Task: estimate the GGA-PBEsol result for orthorhombic EuZnIn (space group Imm2, orthorhombic) (ε_biax = +1.6% in the (001) plane) (remark: doubtful).
Answer: mean density of states in a window of roughly ±0.2 eV centred on E_F 1.720 states/eV per atom

Task: estimate the rSCAN result for tetragonal Ti₃Ru₂Ir (space group P4/mmm, tetragonal).
Answer: mean density of states in a window of roughly ±0.4 eV centred on E_F 0.755 states/eV per atom

Task: estimate the r²SCAN result for rhombohedral hexalithium uranate (Li₆UO₆) (space group R3̄m, rhombohedral) (ε_[11̄00] = +2%, uniaxial).
Answer: mean atomic volume 12 Å³ per atom
Experiment gives unstrained Li6UO6 (R-3m) a volume of 11.35 Å³/atom (diffraction).

Q: What does rSCAN give for Cd2Hg2S3Se (space group Pm) (remark: doubtful)?
A: The reciprocal of the direction-averaged inverse hole effective mass is 0.138 mₑ.

Task: estimate the M06-SX result for orthorhombic Zn₆SSe₂Te₃ (space group Aem2, orthorhombic) (remark: doubtful: it includes the strain energy of another functional's geometry).
Answer: total energy with respect to the Pmm2-ordered phase -0.939 meV/atom

Q: What does HSE06+D3(BJ) give for monoclinic C₄H₄I₂CdN₂ (space group C2/c, monoclinic) (remark: doubtful: it includes the strain energy of another functional's geometry)?
A: The heat of formation is -0.2 eV/atom.

Q: What does vdW-DF3-opt2 give for orthorhombic Ca₂Pt₂Zn (space group Immm, orthorhombic) (remark: doubtful: it includes the strain energy of another functional's geometry)?
A: The heat of formation is -0.9 eV/atom.

Task: estimate the PET-OMat-S (machine-learned potential) result for Sr2RuFeO6 (space group C2/m) (+1% uniaxial strain along [100], other dimensions held).
Answer: E(ε) − E(0) 0.966 meV/atom and uniaxial stress σ (positive in tension) 2.451 GPa

Task: estimate the GGA-PBEsol result for orthorhombic TiNb₄Pt₃ (space group Cmmm, orthorhombic).
Answer: heat of formation -0.6 eV/atom

Task: estimate the r2SCAN+D3(BJ) result for WTiS2Se2 (space group P-6m2) (+2.4% biaxial strain in the (0001) plane).
Answer: E(ε) − E(0) 15.30 meV/atom and average in-plane stress (tensile positive) 5.080 GPa

Task: estimate the GGA-PBEsol result for rhombohedral MnCr₂GeS₆ (space group R3, rhombohedral) (ordered, space group R3, 100% unlike pairs).
Answer: net magnetic moment μ 0.7 μB per atom

Task: estimate the GGA-PBEsol result for monoclinic Ni₂ZrTi (space group C2/m, monoclinic) (at 5 GPa).
Answer: mean density of states in a window of roughly ±0.2 eV centred on E_F 0.676 states/eV per atom